hexagonal La2O2S (P-3m1), +1.5% biaxial strain in the (0001) plane | DFT (PBE) | cell volume per atom 20.2 A^3/atom [observed: unstrained La2O2S (P-3m1): volume = 19.70 Å³/atom (diffraction)]
B1 lead sulfide, started as rocksalt | PET-MAD-S 1.6 (machine-learned potential) | cell volume per atom 26.8 A^3/atom [observed: volume = 25.98 Å³/atom (200 K, diffraction)]
SnGe4C (P3m1, trigonal) | DFT (PBEsol) | cell volume per atom 20.9 A^3/atom
cobalt monosilicide (CoSi) (Fm-3m, cubic) | DFT-LDA | cell volume per atom 12.0 A^3/atom
Ta2Ti3CN4 (Cm, monoclinic) | DFT (PBEsol) | cell volume per atom 10.2 A^3/atom
InGaP2 (P3m1, trigonal), +1.6% uniaxial strain along [0001] | DFT-LDA | cell volume per atom 22.4 A^3/atom
MoNiSi4 (R-3m, rhombohedral) | DFT (PBEsol) | cell volume per atom 14.2 A^3/atom
In4Al2Sb2PN3 (Pm) | MACE-MPA-0 (machine-learned potential) | cell volume per atom 21.5 A^3/atom